BCuS2 (Pmc2_1) by r2SCAN -> volume 14.2 Å³/atom
Ta2Pt2InGa (P-4m2) by r2SCAN -> volume 19.1 Å³/atom
TiO2 (C2/m) by r2SCAN -> volume 12.8 Å³/atom; vs experiment: TiO2 (P42/mnm): volume = 10.41 Å³/atom (diffraction)
BaCuPd (P-6m2) by r2SCAN+rVV10 -> volume 24.5 Å³/atom
BaO6RbTaTi (R3m) by r2SCAN -> volume 13.2 Å³/atom
As2CdMgP2Si2 (P1) by r2SCAN -> volume 22.2 Å³/atom
MgCd3Sb2As6 (P1) by r2SCAN+rVV10 -> volume 26.0 Å³/atom
In3P6Sn2Zn3 (I-43m) by r2SCAN -> volume 23.6 Å³/atom
AsBaHgK (F-43m) by r2SCAN+rVV10 -> volume 31.4 Å³/atom
Na4Pd2O (P4/nmm) by r2SCAN -> volume 16.1 Å³/atom
HfSe4Sr2 (Pbam) by r2SCAN+rVV10 -> volume 27.9 Å³/atom
ordered W0.125Mo0.875O3 (Cm) by r2SCAN+U -> volume 13.4 Å³/atom
Bi2MgO6 (P321) by r2SCAN -> volume 12.8 Å³/atom
GeSe (Pmc2_1), NM calculation by optB86b-vdW -> volume 23.8 Å³/atom; vs experiment: GeSe (Pnma): volume = 22.57 Å³/atom (diffraction)
CeCuS2 (P2_1/c) by r2SCAN -> volume 20.2 Å³/atom; vs experiment: volume = 20.40 Å³/atom (diffraction)
H3ScTi (P4/nmm) by LDA -> volume 8.9 Å³/atom
C3Ti4 (C2/m) by r2SCAN -> volume 11.6 Å³/atom
Ga4InMg2 (I4/mmm) by r2SCAN -> volume 19.8 Å³/atom
CaBi2Mg2Si3O12 (I41/acd) by HSE06 -> volume 11.5 Å³/atom
Cu3F12MgRb4 (Im-3) by r2SCAN -> volume 13.8 Å³/atom
Ag8Ga4La (I4/mcm) by PBEsol -> volume 18.5 Å³/atom
CuGaHgTe3 (Cm) by r2SCAN -> volume 29.8 Å³/atom
GeRuS4Sn2 (P1) by r2SCAN -> volume 22.2 Å³/atom
In8PbSn2 (I4/mmm) by PBEsol -> volume 26.2 Å³/atom
O8Ti5 (Cm) by r2SCAN -> volume 10.8 Å³/atom
BeLiNi2 (Fm-3m) by PBEsol -> volume 9.3 Å³/atom
MoO4Zn (I-4) by r2SCAN -> volume 25.0 Å³/atom; vs experiment: MoO4Zn (P-1): volume = 14.27 Å³/atom (diffraction)
CaLi2Se2 (P-3m1) by r2SCAN+rVV10 -> volume 20.9 Å³/atom
In3Sr8 (P-1) by r2SCAN -> volume 40.9 Å³/atom
Al10Rh3Si4Sr2 (I4/mmm) by r2SCAN -> volume 18.1 Å³/atom
TiSe5 (Cmcm) by r2SCAN+D4 -> volume 24.6 Å³/atom
Bi4Sn7Te13 (P-1) by r2SCAN+rVV10 -> volume 33.8 Å³/atom